Computed values

| Compound | Space group | Case | Method | Remark | Result | experiment |
|---|---|---|---|---|---|---|
| Te₂Se | - | two-dimensional crystal, bilayer, parallel stacking, Te over Te | mTASK | doubtful: a label or description may not fit the structure that was computed | VBM depth below vacuum 5.69 eV | - |
| Fe₆Sc₂N | P4/mmm, No. 123 | - | DFT (PBEsol) | - | formation energy -0.20 eV atom⁻¹ | - |
| CuPdAu₂Ni₂Sn₄ | P3m1, No. 156 | superlattice with a 2 + 2 repeat | DFT (r2SCAN) | - | formation energy -0.13 eV atom⁻¹ | - |
| Nb4Co4InGa | P4/m | 1 + 1 superlattice | MACE-MPA-0 (machine-learned potential) | - | G_H 62.14 GPa; isotropic Young's modulus in the Voigt–Reuss–Hill (VRH) scheme 167.8 GPa; highest Γ-point phonon frequency of the simulation cell 272.1 cm^-1; VRH Poisson's ratio 0.350; longitudinal sound velocity v_l (polycrystalline) 5.545 km/s; v_t (polycrystal) 2.661 km/s | - |
| Mg₄Ru₂CuAg | P4/mmm, No. 123 | superlattice with a 1 + 1 repeat | DFT (PBEsol) | - | elastic stiffness constant C33 145.7 GPa; elastic stiffness constant C44 79.45 GPa; VRH Poisson's ratio 0.272; longitudinal sound velocity v_l (polycrystalline) 5.331 km/s; v_t (polycrystal) 2.985 km/s; θ_D^el 398.4 K | - |
| CsNaZn₂P₂ | P4mm, No. 99 | - | hybrid DFT (HSE06) | - | formation energy -0.44 eV atom⁻¹ | - |
| Mg₂Rh₂Ga₃ | C2/m, No. 12 | - | DFT (r2SCAN) | - | volume 16.6 A^3/atom | - |
| LaGaTeSe | Pm, No. 6 | superlattice with a 2 + 2 repeat | MACE-MPA-0 (machine-learned potential) | - | bulk modulus K 46 GPa | - |
| MnCuCo₄Sn₂ | P4/mmm, No. 123 | superlattice with a 1 + 1 repeat | BLYP | - | net magnetic moment μ 0.50 Bohr magnetons per atom | - |
| RhLi2Ga | P21/m | - | DFT (r2SCAN) | - | volume 13.7 A^3/atom | RhLi2Ga (F-43m): volume = 13.72 Å³/atom (diffraction) |
| MnRuAs₄ | P2/m, No. 10 | - | hybrid DFT (HSE06) | - | near-Fermi-level density of states (DOS, window half-width ≈ 0.4 eV) 0.201 states/eV per atom; degree of spin polarisation around E_F -35.32 %; highest spin magnetic moment among all atomic sites 3.177 μB | - |
| ZrMnGeC | P-6m2, No. 187 | - | DFT (r2SCAN) | - | net magnetic moment μ 0.72 Bohr magnetons per atom | - |
| Ca₆SiGeO₂ | P4/mmm, No. 123 | superlattice with a 2 + 2 repeat | hybrid DFT (HSE06) | doubtful: differences from other cells or methods may come from unequal k-meshes, smearings or other settings | unit-cell parameter a 4.709 Å; c 18.84 Å; average distance from Ge to its 12 nearest neighbors 3.333 Å; average distance from Si to its 12 nearest neighbors 3.328 Å | - |
| Sc₃InSe₃S₃ | R3, No. 146 | superlattice with a 1 + 1 repeat | PET-OMat-S (machine-learned potential) | - | elastic stiffness constant C44 29.88 GPa; highest Γ-point phonon frequency of the simulation cell 293.6 cm^-1; VRH Poisson's ratio 0.327; longitudinal sound velocity v_l (polycrystalline) 5.034 km/s; v_t (polycrystal) 2.551 km/s; θ_D^el 297.6 K | - |
| Si₄N₄SO | Cm, No. 8 | - | hybrid DFT (HSE06) | - | formation energy -1.40 eV atom⁻¹ | - |
| BaLiAgGa | P2/m | 1 + 1 superlattice | SevenNet-l3i5 (machine-learned potential) | - | formation energy -0.28 eV atom⁻¹ | - |
| CoPd₃ | P6₃/mmc, No. 194 | - | PBEsol+DMFT | - | theoretical electronic band gap 0.00 eV | - |
| Hf₂HgN | P6₃/mmc, No. 194 | - | r2SCAN+SOC | - | formation energy -1.11 eV atom⁻¹ | - |
| Ru2P2SeS | Pc | 2 + 2 superlattice | DFT (PBEsol) | - | hole effective mass (harmonic mean over directions) 0.619 m_0 | - |
| Cs₂TeSeS₄ | P1, No. 1 | - | HSEsol | - | theoretical electronic band gap 1.91 eV | - |
| InGaAsSb | P2221 | - | DFT (PBEsol) | - | volume 28.4 A^3/atom | - |
| SrY2H8 | P4/mmm | - | SOGGA | - | volume 14.3 A^3/atom | - |
| Cs₂Cd₂PBi | P4mm, No. 99 | - | DFT (LDA) | - | near-Fermi-level density of states (DOS, window half-width ≈ 0.4 eV) 0.117 states/eV per atom | - |
| SrCdSb₂ | P4/nmm, No. 129 | - | PET-OMAD-S (machine-learned potential) | - | formation energy -0.59 eV atom⁻¹ | - |
| Co₂AgAl | P4/mmm, No. 123 | - | WC | - | near-Fermi-level density of states (DOS, window half-width ≈ 0.4 eV) 1.127 states/eV per atom; degree of spin polarisation around E_F -70.41 %; highest spin magnetic moment among all atomic sites 1.092 μB | - |
| RuPtCuAl₃ | Cmmm, No. 65 | superlattice with a 2 + 2 repeat | PET-OMat-S (machine-learned potential) | - | formation energy -0.65 eV atom⁻¹ | - |
| L21 Co₂MnGa | - | - | DFT (PBEsol) | - | volume 11.2 A^3/atom | - |
| gadolinium(III) hydride | P6₃/mmc, No. 194 | - | OFR2 | - | near-Fermi-level density of states (DOS, window half-width ≈ 0.4 eV) 0.034 states/eV per atom; degree of spin polarisation around E_F 34.29 %; highest spin magnetic moment among all atomic sites 6.666 μB | - |
| PrFeSi₂ | Cmcm, No. 63 | - | PET-OMat-S (machine-learned potential) | - | volume 17.6 A^3/atom | volume = 17.55 Å³/atom (diffraction) |
| KSbSTe | P2₁/m, No. 11 | - | RS-DDH | - | theoretical electronic band gap 1.22 eV | - |
| FrKAg₂Te₂ | P-3m1, No. 164 | - | DFT (PBEsol) | - | formation energy -0.60 eV atom⁻¹ | - |
| rutile titanium(IV) oxide | - | - | hybrid DFT (HSE06) | - | volume 10.3 A^3/atom | volume = 10.41 Å³/atom (diffraction) |